Simulation summary

Q: What does DFT-PBEsol give for substitutional Sb on the Si site in NiSi [Pmmn, orthorhombic] (1 of 16 replaced)?
A: The ΔE_sub is 2.29 eV.

Q: What does DFT-r2SCAN give for the (110) surface of VIr3In2 [P4/mmm] (4.1 Å film)?
A: The E_surf is 1.72 J m-2.

Task: estimate the DFT-PBEsol result for a (101̄0)-oriented NiAl₅ surface [P3̄m1, trigonal] (7.3 Å thick).
Answer: E_surf 1.17 J m-2

Q: What does PET-OMat-S (machine-learned potential) give for PtNiAl3 [P3m1]?
A: The elastic stiffness coefficient c44 is 78.97 GPa, the ν (Hill average) is 0.269, the longitudinal sound velocity vl (polycrystalline) is 5.726 km/s, the polycrystalline transverse sound velocity is 3.217 km/s and the Debye temperature from elastic constants is 431.2 K.

Task: estimate the r²SCAN0 result for a neutral Ga-on-In antisite in InGaAl2N4 [C2/m] (32-atom cell).
Answer: calculated largest energy gap near the Fermi level 4.432 eV and calculated energy gap between occupied and unoccupied states 4.432 eV

Task: estimate the EV93 result for a (112̄0)-oriented BeZn₄S₃Te₂ surface [R3m, rhombohedral] (5.9 Å thick).
Answer: electron affinity (EA) 3.13 eV

Task: estimate the DFT-PBEsol result for a neutral Sb vacancy defect in Hf₃Ti₇Ga₃Sb₃ [P6̄2m, hexagonal] (pure-element reservoirs, 32-atom supercell).
Answer: E_form 3.90 eV

Q: What does DFT-PBEsol give for a (010)-oriented BaMg₅Pt₂ surface [Immm, orthorhombic] (8.2 Å thick) (remark: doubtful)?
A: The density of electronic states g(E) within roughly 0.2 eV on either side of the Fermi level is 0.487 states/eV per atom.

Q: What does DFT-HSE06 give for substitutional La on the Sc site (site 1 of 2) in Sc₃Te₄ [Cmmm, orthorhombic] (1 of 12 replaced)?
A: The ΔE_sub is -0.24 eV.

Task: estimate the r²SCAN+rVV10 result for a two-dimensional crystal of Zr₂TiTe₆ [C2/m, monoclinic] (thickness of 2 layers).
Answer: density of electronic states g(E) within roughly 0.2 eV on either side of the Fermi level 0.282 states/eV per atom

Task: estimate the DFT-PBEsol result for ordered In₀.₂Ga₀.₂Al₀.₆As₀.₆Sb₀.₄ [C222, orthorhombic].
Answer: average volume per atom 26.3 A^3/atom

In experiments on undoped ScCuO2 (3-layer polytype, R-3m), the optical gap is 3.88 eV (powder, UV-vis absorption spectra).
Task: estimate the DFT (LDA) result for substitutional Au on the Cu site in delafossite ScCuO₂ [R3̄m, rhombohedral] (doped with 25% gold).
Answer: calculated largest energy gap near the Fermi level 1.976 eV and calculated energy gap between occupied and unoccupied states 1.976 eV